Calculations on the (110) surface plane of CaF2-type FeSi<sub>2</sub> (3.8 Å thick film) with PBEsol yield a calculated E<sub>g</sub> of 0.0 eV. Measurements on bulk FeSi2 (beta (orthorhombic), Cmce) find a band gap of 0.81 eV (single crystal, 4 K, optical transmission). With rVV10, we obtain for a sheet of BiSbSe3 (Pmn21) (3 layers) a calculated E<sub>g</sub> of 0.7 eV. With r2SCAN, we obtain for the (100) surface of VMoTaO6 (P-421m) (9.5 Å film) a calculated E<sub>g</sub> of 0.0 eV. With HSE06, we obtain for the (10-10) surface plane of Sc<sub>3</sub>ZnAl<sub>3</sub>Si<sub>2</sub> (P-62m) (5.8 Å thick film) a calculated E<sub>g</sub> of 0.0 eV. With HSE06, we obtain for the (010) surface plane of Ba<sub>2</sub>CaAg<sub>2</sub>S<sub>4</sub> (C2/m) (4.0 Å thick film) a calculated E<sub>g</sub> of 2.7 eV. With PBEsol, we obtain for a (101)-cut slab of Ta<sub>3</sub>WRu<sub>2</sub> (thickness ≈ 9 Å, indexed as {310} in the underlying cubic cell, Pt substituted for the outermost Ru) a calculated E<sub>g</sub> of 0.0 eV. Calculations on Fe<sub>3</sub>PtNi<sub>2</sub> (Pmma) with HISS yield a calculated E<sub>g</sub> of 0.0 eV. With HSE06, we obtain for a (010)-cut slab of Rh<sub>3</sub>CuZn<sub>2</sub> (thickness ≈ 13 Å, indexed as {110} in the underlying cubic cell, Ag substituted for the outermost Cu) a calculated E<sub>g</sub> of 0.0 eV. With PBEsol, we obtain for the (100) surface of ZrCoSi (P4/nmm) (9.3 Å film) a calculated E<sub>g</sub> of 0.0 eV. With HSE06, we obtain for a (001)-cut slab of SrZn (ca. 12 Å thick, outermost zinc exchanged for mercury) a calculated E<sub>g</sub> of 0.0 eV. With HSE06, we obtain for the (100) surface plane of V<sub>7</sub>Mo<sub>2</sub> (C2/m) (13.5 Å thick film) a calculated E<sub>g</sub> of 0.0 eV. Calculations on BaCaMg<sub>4</sub>Au<sub>6</sub> (I4/mmm) with HSE06 yield a calculated E<sub>g</sub> of 0.0 eV. Calculations on the (010) surface plane of Mg<sub>2</sub>Zn<sub>2</sub>Se<sub>3</sub>Te (Cm) (6.3 Å thick film) with HSE06 yield a calculated E<sub>g</sub> of 3.1 eV. Calculations on the (010) surface plane of Zn<sub>3</sub>Se<sub>2</sub>Te (Cc) (6.1 Å thick film) with HSE06 yield a calculated E<sub>g</sub> of 2.9 eV. Calculations on HfPdSb (Pnma) with r2SCAN+SOC yield a calculated E<sub>g</sub> of 0.0 eV. Calculations on the (010) surface plane of TiRuSi (Pnma) (5.9 Å thick film) with r2SCAN+D3(BJ)+SOC yield a calculated E<sub>g</sub> of 0.0 eV.